{"compound": "Li2TaNbO6", "space_group": "R3", "system": "Zr substituting for Ta, 1 in 4", "method": "DFT (PBEsol)", "net spin moment of the cell [μB]": 1, "largest spin moment on one atom [μB]": 0.087}
{"compound": "Al₅PSb₄(112̄0) surface", "space_group": "R3m, #160", "system": "thickness t = 6.4 Å", "method": "N12", "electron affinity [eV]": 4.68}
{"compound": "Ru₅Co", "space_group": "R32, #155", "system": "neutral vacancy on the ruthenium sublattice (V_{Ru}) (next to 2 Co and 10 Ru), calculated in a cell of 24 atoms", "method": "DFT (LDA)", "remark": "doubtful", "net spin moment of the cell [μB]": 0.001}
{"compound": "Sc4ZrPd5", "space_group": "P4/mmm", "system": "Mg substituting for Sc (site 2 of 2), 5% Mg", "method": "DFT (r2SCAN)", "lattice constant a [Å]": 3.254, "lattice constant c [Å]": 16.93, "mean distance from the doped site to its 8 nearest neighbours [Å]": 2.887, "change in volume per atom [%]": -0.556}
{"compound": "MgTl₂ZnF₆", "space_group": "Fm3̄m, #225", "system": "copper-for-zinc substitution (Cu_{Zn}), 1/4 substitution", "method": "r2SCAN+rVV10", "net spin moment of the cell [μB]": 1, "largest spin moment on one atom [μB]": 0.805}
{"compound": "Ba₂Rh", "space_group": "P4₂/mnm, #136", "method": "MACE-MPA-0 (machine-learned potential)", "energy of formation [eV per atom]": -0.16}
{"compound": "La2Co2BC3", "space_group": "P1", "method": "DFT (r2SCAN)", "remark": "doubtful: the average over energy may be far from the value at the Fermi level itself, and can even change the other way", "density of states within about 0.4 eV of the Fermi level [states/eV per atom]": 0.482}
{"compound": "K3H2GeNO3", "space_group": "P-1", "system": "Sb substituting for Ge, 1 in 4", "method": "mBEEF", "calculated widest gap near the Fermi level [eV]": 1.564, "calculated gap between filled and empty levels [eV]": 0.953}
{"compound": "calcium carbonate(001) surface", "space_group": "P1̄, #2", "system": "thickness t = 12.5 Å", "method": "DFT (PBEsol)", "ionization potential [eV]": 6.02}
{"compound": "AgInTiS3", "space_group": "Cmcm", "system": "(010) surface, 22.7 Å film", "method": "mBEEF", "ionization potential [eV]": 4.50}
{"compound": "HfTi5N5", "space_group": "C2/m", "system": "W substituting for Hf, 1 in 4", "method": "DFT (PBEsol)", "substitution energy [eV]": 3.09}
{"compound": "tetragonal silver tetraiodocadmate(101) surface", "space_group": "I4̄2m, #121", "system": "thickness t = 11.3 Å", "method": "DFT (LDA)", "remark": "doubtful: it includes the strain energy of another functional's geometry", "surface energy [J/m²]": 0.16}
{"compound": "Ca₂MgPt₄Ge₃", "space_group": "C222, #21", "system": "nickel-for-platinum substitution (Ni_{Pt}) (site 2 of 3), 1/12 substitution", "method": "DFT (PBEsol)", "substitution energy [eV]": 0.40}
{"compound": "Mn5Ge3", "space_group": "Im-3m", "method": "rVV10", "density of states within about 0.4 eV of the Fermi level [states/eV per atom]": 0.926, "spin polarisation near the Fermi level [%]": -36.73, "largest spin moment on one atom [μB]": 2.058, "magnetocrystalline anisotropy (positive for an easy axis) [meV/atom]": 0.000, "magnetocrystalline anisotropy per volume (positive for an easy axis) [MJ/m³]": 0.000, "orbital moment of the most magnetic element [μB]": 0.025, "measured": "Mn5Ge3 (hexagonal D8_8 Mn5Si3-type, P63/mcm): ordered moment = 2.6 μB (for Mn, magnetometry); Mn5Ge3 (hexagonal, P63/mcm): magnetic anisotropy constant = 0.42 MJ/m³ (77 K, K1)"}
{"compound": "Nb3Se4", "space_group": "P63/m", "method": "DFT (r2SCAN)", "volume [Å³ per atom]": 22.0, "measured": "volume = 21.48 Å³/atom (diffraction)"}
{"compound": "Ru₅Pt", "space_group": "P6̄2m, #189", "system": "gold-for-ruthenium substitution (Au_{Ru}) (next to 3 Pt and 9 Ru), 1/30 substitution", "method": "optPBE-vdW", "remark": "doubtful: it includes the strain energy of another functional's geometry", "substitution energy [eV]": 1.49}
{"compound": "YSc₅S₆(010) surface", "space_group": "C2/m, #12", "system": "thickness t = 16.5 Å", "method": "BEEF-vdW", "remark": "doubtful: it includes the strain energy of another functional's geometry", "surface energy [J/m²]": 0.99}
{"compound": "Mg2Cd3S4Se", "space_group": "R3m", "system": "(11-20) surface, 4.1 Å film", "method": "MS-PBEl", "remark": "doubtful: it includes the strain energy of another functional's geometry", "surface energy [J/m²]": 0.31}
{"compound": "Tl₂HgSiTe₄", "space_group": "I4̄2m, #121", "method": "PET-OMat-S (machine-learned potential)", "volume [Å³ per atom]": 33.4}
{"compound": "trititanium aluminide", "space_group": "P6₃/mmc, #194", "method": "DFT (r2SCAN)", "lattice constant a [Å]": 5.751, "lattice constant c [Å]": 4.633, "measured": "a = 5.729, c = 4.574 Å (D019)"}
{"compound": "rubidium hexabromotellurate(IV)", "space_group": "I4/m, #87", "system": "(101) surface plane, thickness t = 12.4 Å", "method": "DFT (PBEsol)", "surface energy [J/m²]": 0.06}
{"compound": "VZn7", "space_group": "Fm-3m", "system": "Hg substituting for Zn (next to 12 Zn), 1 in 28", "method": "hybrid DFT (HSE06)", "density of states within about 0.4 eV of the Fermi level [states/eV per atom]": 0.367, "spin polarisation near the Fermi level [%]": -13.72, "net spin moment of the cell [μB]": 10.32, "largest spin moment on one atom [μB]": 2.618}
{"compound": "La₄N₂O₃", "space_group": "C2/m, #12", "system": "neutral vacancy on the oxygen sublattice (V_{O}) (6-fold site), calculated in a cell of 45 atoms", "method": "vdW-DF", "net spin moment of the cell [μB]": 0.000, "largest spin moment on one atom [μB]": 0.000}
{"compound": "TaMo4Si3", "space_group": "C2/c", "system": "neutral Ta vacancy, 32-atom cell, from the pure elements", "method": "mBEEF", "remark": "doubtful: it includes the strain energy of another functional's geometry", "defect formation energy [eV]": 1.83}